DFT results

We ran rev-vdW-DF2 on SrSnS3 (R3m) and found that its lowest optical phonon at the zone centre (negative if imaginary) is 54.65 cm⁻¹.
When Cd2HgSTe2 (P3m1) is calculated with DFT-PBEsol, the lowest optical phonon at the zone centre (negative if imaginary) is 21.66 cm⁻¹.
Experimentally, LuTaO4 (M'-type fergusonite, P2/a, P2/c) has an electronic permittivity of 4.18 (ceramic, 300 K, infrared reflectivity fit). When LuTaO4 (P-4m2) is calculated with DFT-PBE, the lowest optical phonon at the zone centre (negative if imaginary) is -159.1 cm⁻¹ and the mean electronic relative permittivity is 5.721.
We ran MACE-MPA-0 (machine-learned potential) on MnCoPt6 (R-3m) and found that its lowest optical phonon at the zone centre (negative if imaginary) is 18.70 cm⁻¹.
We ran PET-OMAD-S (machine-learned potential) on MgAgCdSn (F-43m) and found that its lowest optical phonon at the zone centre (negative if imaginary) is 64.08 cm⁻¹.
When K2Zn6O7 (P42/mnm) is calculated with MACE-MPA-0 (machine-learned potential), the lowest optical phonon at the zone centre (negative if imaginary) is -46.52 cm⁻¹.
When Sn2GeSiO8 (Cmm2) (ε_biax = -1.5% in the (010) plane) is calculated with rigid-ion Morse (force field), the lowest optical phonon at the zone centre (negative if imaginary) is 160.9 cm⁻¹.
When CoPd2Ni3 (C2) is calculated with MACE-MPA-0 (machine-learned potential), the lowest optical phonon at the zone centre (negative if imaginary) is 65.13 cm⁻¹.
We ran DFT-r2SCAN on an ultrathin sheet of C (in-plane ε_xx = ε_yy = +1.6%) and found that its lowest optical phonon at the zone centre (negative if imaginary) is 886.1 cm⁻¹.
When Zn2PCl (P3m1) is calculated with PBE+D3(BJ), the lowest optical phonon at the zone centre (negative if imaginary) is 41.80 cm⁻¹.
We ran DFT-PBE on ordered Si0.5Ge0.5 (Pmma) ([001] axis strained uniaxially by +3.6%) and found that its lowest optical phonon at the zone centre (negative if imaginary) is 102.8 cm⁻¹.
When Sr2PdO3 (Immm) is calculated with PET-OMat-S (machine-learned potential), the lowest optical phonon at the zone centre (negative if imaginary) is -125.3 cm⁻¹.
When FeSb3 (Im-3) is calculated with DFT-r2SCAN, the lowest optical phonon at the zone centre (negative if imaginary) is 73.34 cm⁻¹.
When MgZnSSe (P3m1) (ε_biax = -1.5% in the (0001) plane) is calculated with DFT-PBE, the lowest optical phonon at the zone centre (negative if imaginary) is 61.38 cm⁻¹.
Measurements on unstrained ZnF2 (rutile, P42/mnm) find a refractive index of 1.497 (single crystal). We ran DFT-PBEsol on rutile ZnF2 ([100] axis strained uniaxially by +0.8%) and found that its lowest optical phonon at the zone centre (negative if imaginary) is 57.85 cm⁻¹, its mean electronic relative permittivity is 2.572 and its long-wavelength refractive index (mean over directions) is 1.604.
When Cs3Sb (Fm-3m) (at 2 gigapascals) is calculated with PET-OMat-S+D3(BJ) (machine-learned potential), the lowest optical phonon at the zone centre (negative if imaginary) is 53.82 cm⁻¹.